First-principles data

[r2SCAN+rVV10] IrBi2 (P21/c, no. 14): E_form = -0.06 eV per atom
[r²SCAN] Hf2MoPd (P4/mmm, no. 123): E_form = -0.45 eV per atom
[r2SCAN+rVV10] Ba2NiZn (Amm2, no. 38): atomic volume = 32.6 Å^3/atom
[HSE06+D3] Ag2SiTe2Se (Cmc21, no. 36): atomic volume = 26.9 Å^3/atom
[r²SCAN] Nb3Ga2 (P4/mbm, no. 127): minimum over directions of the phonon-limited resistivity ρ at 300 K (r2SCAN, with SOC correction if any) = 12.10 micro-ohm cm
[the bands' velocities (r2SCAN, with PBEsol's spin-orbit correction)] Ta2Si (Pnma, no. 62), spin-orbit: if heavy: plasma frequency (r2SCAN, with any SOC correction) = 2.87 eV
[HSE] zircon-type ThSiO4: lattice thermal conductivity κa at 300 K (Boltzmann transport, HSE06 hybrid functional) = 13.97 W m-1 K-1, lattice contribution to the thermal conductivity along b at 300 K (Boltzmann transport, HSE06 hybrid functional) = 13.97 W m-1 K-1, HSE06 lattice thermal conductivity κ_lat in the c direction at 300 K from the phonon Boltzmann equation = 18.71 W m-1 K-1, phonon MFP at 50% of cumulative κL at 300 K from the HSE06 Boltzmann transport equation = 94.9 nm, average isotopically pure lattice thermal conductivity at 300 K (BTE, HSE06) = 15.59 W m-1 K-1, HSE06-BTE ratio of four-phonon to total scattering for heat-conducting modes at T = 300 K = 4.1 %
[r²SCAN] ordered Hf0.5Zr0.5W2(331) surface (F-43m, no. 216): surface energy = 3.35 J m-2
[Meep, on r2SCAN] Bi5Ti2O12 (C2/m, no. 12): polarization extinction ratio (PER) of the wire grid at 365 nm = 14.4 dB, 365 nm transmittance as a wire-grid polarizer = 74 %
[a photodiode's simulation (drift-diffusion, with HSE06's gap and carriers and r2SCAN+rVV10's spectrum)] CaGeTe2 (Pm, no. 6): photodiode f_3dB = 24.74 GHz, efficiency-bandwidth product = 24.63 GHz, saturation photocurrent density = 8759.8 A/cm², QE at 940 nm = 100 %
[r²SCAN] ZrVW (Imma, no. 74): bulk elastic modulus = 176 GPa
[r²SCAN] Li6Mg(40-41) surface (R-3, no. 148) (remark: perhaps lowered by a distortion): surface energy = 0.57 J m-2
[r²SCAN] L10 MnPt: total magnetic moment per atom = 0.00 μB per atom
[r²SCAN] ordered Hf0.875Zr0.125O2(010) surface (P1, no. 1): surface energy = 1.44 J m-2
[r2SCAN+rVV10 with independent particles and HSE06's gap] calcite-type InBO3: Abbe number = 56.8, spread of the absorption onset energy E_onset between polarisations = 0.70 eV, high-frequency dielectric constant ε∞ in the independent-particle approximation = 3.22, photovoltaic efficiency limit for an absorber thickness of 500 nm = 0.0 %, α(589 nm) = 0.00 per μm
[HSE] pyrite-type MgSe2: total magnetic moment per atom = 0.00 μB per atom
[r2SCAN with the gap of HSE06, with independent particles] Sr3ZnTa2O9 (P-3m1): highest principal refractive index n_max (λ → ∞) = 2.00, Wemple–DiDomenico oscillator energy = 9.7 eV
[Boltzmann equation in the hybrid HSE06] CsErCdTe3 (Cmcm, no. 63), temperature: 300: orientationally averaged κph at T = 300 K from the BTE with HSE06 force constants = 0.63 W m-1 K-1, phonon thermal conductivity κph in the direction where it is lowest, from the Boltzmann equation with HSE06 at 300 K = 0.24 W m-1 K-1, ratio of maximum to minimum directional lattice thermal conductivity at 300 K from the Boltzmann transport equation with HSE06 = 4.29, mean ratio of phonon linewidth to phonon frequency at 300 K from the Boltzmann equation with HSE06 force constants = 2.93 %, HSE06 BTE fraction of phonon thermal conductivity arising from intermode tunneling at 300 K = 11.27 %
[r2SCAN+rVV10] Ti2NiB2 (Cmmm, no. 65): bandwidth of hyperbolic dispersion = 0.00 eV, CIELAB chroma = 1, lightness L* = 76, colour coordinate a* = -1, color coordinate b* = -1, lowest plasma energy Ep over electric-field directions = 2.65 eV
[Boltzmann equation in r2SCAN] Sc2InO (Cmcm, no. 63): off-diagonal share of the lattice thermal conductivity at 300 K from r2SCAN Boltzmann transport = 1.25 %, average phonon broadening relative to mode frequency at 300 K from the BTE with the r2SCAN functional = 1.01 %
[r²SCAN] EuGd2Te4 (Pnma): E_form = -1.73 eV per atom
[r2SCAN, for the best-conducting or the mean polarisation] Ti3NbC4 (Cmmm, no. 65) (remark: above a zero of ε1 at 1.18 eV that is too damped to count): lowest plasmon energy (best-conducting or mean polarization) = 12.36 eV
[AMSET without the carriers' screening of phonons (r2SCAN's bands fitted to HSE06's, with spin-orbit coupling)] Ba3TaAs3O (Pnma, no. 62): p-type carrier mobility at 600 K computed with AMSET = 5 cm2/V·s, maximum p-type power factor at 600 K from AMSET = 2.2 μW/(cm K²), Seebeck coefficient calculated with AMSET at 600 K and a hole concentration of 10¹⁹ cm⁻³ = 373 uV/K, p-type zT_max at 600 K for an assumed κ_lat = 0.12, μh (AMSET, 600 K, second-best axis) = 5 cm2/V·s, hole POP scattering rate at 600 K (undoped crystal) = 360.6 per ps
[HSEsol, of the electrons alone, at long wavelengths] ZnBeSe2 (I-42d, no. 122): n_max − n_min = 0.028, refractive index (RI) = 2.433
[r²SCAN] Zr2Ag (I4/mmm, no. 139), spin-orbit: if heavy: logarithmic average phonon frequency ω_log = 10.8 meV, λ⟨ω²⟩ (r2SCAN, with any SOC correction) = 73 meV²
[r²SCAN] Mg2GeO4(11-21) surface (P-3m1, no. 164): surface energy = 1.36 J m-2
[HSEsol] HgTeO4 (P2/c, no. 13) (remark: without LO-TO splitting): ω_max(Γ) = 813 cm⁻¹
[r2SCAN+U] BaMn(AsO4)2 (C2/m, no. 12): bulk elastic modulus = 66 GPa
[r2SCAN+U] alpha-quartz BeF2 (P3121, no. 152): atomic volume = 10.8 Å^3/atom [experimental value: volume = 11.21 Å³/atom (100 K, diffraction)]
[r2SCAN+rVV10] AgIn2AsTe2 (I-4m2, no. 119): calculated density = 5.85 g/cc, energy relative to competing phases = 12 meV/atom, E_coh = 3.08 eV per atom
[r²SCAN] YMnSi (P4/nmm, no. 129): shear modulus of elasticity = 66 GPa, modulus of elasticity in tension = 157 GPa
[r²SCAN] Mo3Re2C (P4132), (211) surface: surface energy = 2.96 J m-2